Formula	Symmetry	Method	Remark	Formation enthalpy [eV per atom]	measured
rhombohedral InCoBa2	No. 160	PET-OMat-S (machine-learned potential)	-	0.03	-
orthorhombic CdCuCsS2	No. 67	LDA	-	-0.84	-
trigonal Ga2CrTe4	No. 164	HSE06	doubtful: it includes the strain energy of another functional's geometry	-0.43	-
tetragonal Al3Ni2W	No. 123	r2SCAN+rVV10	doubtful: it includes the strain energy of another functional's geometry	-0.43	-
MoGeAs	P3212	BEEF-vdW	-	0.12	-
famatinite (Cu3SbS4)	-	HSE06	doubtful: it includes the strain energy of another functional's geometry	-0.32	formation enthalpy -248 kJ/mol, or -0.321 eV/atom (powder, 298 K, EMF)
A15 RhNb3	-	PBEsol	-	-0.28	-
HfV2S6	P-31m	r2SCAN+D3(BJ)	-	-1.30	-
tetragonal ordered CdSe0.25Te0.75	No. 121	r2SCAN	-	-0.61	-
hexagonal CdCaOTe	No. 186	HSE06	-	-1.51	-
orthorhombic HfGe	No. 62	SCAN+rVV10	-	-0.75	-
monoclinic VMgPO2F8	No. 8	rVV10	-	-2.75	-
monoclinic ordered BaGa2Te1.5Se2.5	No. 6	r2SCAN+D4	-	-1.13	-
monoclinic ordered Zr0.5Ti0.5S2Br2	No. 5	LDA	doubtful: it includes the strain energy of another functional's geometry	-1.35	-
hexagonal Sn2Al3RuSc3	No. 189	MACE-MPA-0 (machine-learned potential)	-	-0.59	-
Fr2NaTlF6	Fm-3m	r2SCAN+D4+SOC	-	-2.67	-
orthorhombic yttrium(III) selenide	No. 70	PBEsol	-	-1.91	-
monoclinic SrSiNb2O8	No. 12	mBEEF	-	-3.01	-
tetragonal ordered BeSe0.5Te0.5	No. 122	TM	-	-0.54	-
rhombohedral AlRuIrTa	No. 160	PBEsol	-	-0.62	-
tetragonal ZnRh4Ge2	No. 123	r2SCAN	-	-0.52	-
rhombohedral titanium(IV) nitride	No. 166	r2SCAN+SOC	-	-1.49	-
Os4Si3Ge	R3	PET-OMAD-S (machine-learned potential)	-	-0.27	-
V2InN	R-3m	r2SCAN	-	-0.67	-
Ag2ZnGeS2Se2	Fmm2	r2SCAN	-	-0.41	-
orthorhombic Zn4Sr3	No. 71	HSE06	-	-0.18	-
tetragonal HgNaKTe2	No. 119	vdW-DF3-opt1	-	-0.70	-
rhombohedral Bi4In4CdS	No. 160	PET-OMAD-S (machine-learned potential)	-	-0.03	-
monoclinic Al2InPAs2	No. 8	HSE06	doubtful: it includes the strain energy of another functional's geometry	-0.56	-
trigonal Ge11C5	No. 156	BLYP	doubtful: it includes the strain energy of another functional's geometry	1.04	-
trigonal Zn2CdMg3O6	No. 156	r2SCAN	-	-2.14	-
orthorhombic W2TaC2	No. 71	PBEsol	-	-0.24	-